First-principles data

[HSE06] In2Al2NAs3 (space group Cmmm): calculated band-gap energy = 0.0 eV
[r²SCAN] Pb2ZrTiO6 (space group Fm-3m): directionally averaged hole effective mass (harmonic mean) = 0.479 m0
[LDA] Zr4RhCu (space group No. 65) (remark: doubtful: it includes the strain energy of another functional's geometry): E_f = -0.3 eV atom⁻¹
[r²SCAN] Zr2V2B3 (space group No. 12): DOS within ~0.2 eV of E_F = 0.576 states/eV per atom
[HSE06+D3] C14H8Hg2I4S6 (space group No. 2), +2.25% biaxial strain in the (001) plane, other dimensions held: calculated smallest direct gap = 2.795 eV, elastic strain energy = 0.307 meV per atom, ⟨σ_∥⟩ (tension positive) = 0.298 GPa
[r²SCAN] InCuSb (space group No. 216): ρ = 7.490 g/cm^3, average nearest-neighbor distance = 2.785 Å, lattice constant a = 6.432 Å, mean distance between the copper site and the 8 closest atoms = 2.785 Å
[HSE03] Cr2CoGe (space group No. 123): cell volume per atom = 11 Å^3/atom
[B3PW91] Ga2CuAgO4 (space group No. 187): calculated band-gap energy = 2.1 eV
[RPA@PBEsol] Ti2GaN (space group No. 166) (remark: doubtful: it includes the strain energy of another functional's geometry): E_f = -1.2 eV atom⁻¹
[PBEsol+DMFT] Fe3CoSi4 (space group R3): largest long-lived d-shell local moment in the paramagnetic state = 0.386 μB, largest equal-time local magnetic moment of any d shell = 1.634 μB, quasi-particle mass in units of the bare band mass = 1.546
[vdW-DF2] In2CoAu3Sn3 (space group No. 156) (remark: not the ground state): DOS within ~0.2 eV of E_F = 0.648 states/eV per atom, spin polarisation near the Fermi level = -47.41 %, max. atomic spin moment m_s = 1.601 μB
[PET-OMat-S (machine-learned potential)] KCuPS4 (space group No. 82): E_f = -0.5 eV atom⁻¹
[PBEsol] La6CoSn2 (space group No. 189), +0.75% biaxial strain in the (0001) plane: DOS within ~0.2 eV of E_F = 1.264 states/eV per atom, elastic strain energy = 0.573 meV per atom, ⟨σ_∥⟩ (tension positive) = 0.392 GPa
[WC] TiCrIrZn (space group No. 216), -2% uniaxial strain along [001]: net spin moment = 0.7 μ_B/atom
[PBEsol] LiGaGeSe4 (space group No. 82): bulk modulus B = 28 GPa
[LDA] Ti3Co2Cu (space group No. 123), +0.75% shear strain between [001] and [100]: DOS within ~0.2 eV of E_F = 1.218 states/eV per atom
[TPSS] CrMnNi6 (space group No. 123): calculated band-gap energy = 0.0 eV
[PBEsol+DMFT] Pr2Fe2O3Se2 (space group No. 139), -1.5% biaxial strain in the (001) plane: largest long-lived d-shell local moment in the paramagnetic state = 3.724 μB, largest equal-time local magnetic moment of any d shell = 3.765 μB
[rVV10] GeS2 (space group No. 137): cell volume per atom = 23 Å^3/atom [experimental value: GeS2 (I-42d): volume = 22.88 Å³/atom (diffraction)]
[rSCAN] CoPTe (space group P213): calculated smallest direct gap = 0.929 eV
[HSE06] Mg4Zr3TiO12 (space group No. 123), at 2 GPa: calculated smallest direct gap = 2.071 eV
[r²SCAN+D3(BJ)] Sn2S3Se (space group No. 2), -1.2% biaxial strain in the (001) plane: lattice constant a = 6.402 Å, b-axis length = 7.310 Å, cell length c = 7.400 Å, ρ = 4.818 g/cm^3, average nearest-neighbor distance = 2.580 Å, shortest Se–neighbor distance in the first coordination shell = 2.672 Å
[r²SCAN+D3(BJ)] C16H4F6P2S2 (space group P-1): polycrystalline shear modulus in the Voigt-Reuss-Hill approximation = 7.04 GPa, modulus of elasticity (Hill average) = 18.02 GPa, VRH Poisson's ratio = 0.279
[mBEEF] CsMoSO6 (space group P312): calculated band-gap energy = 0.7 eV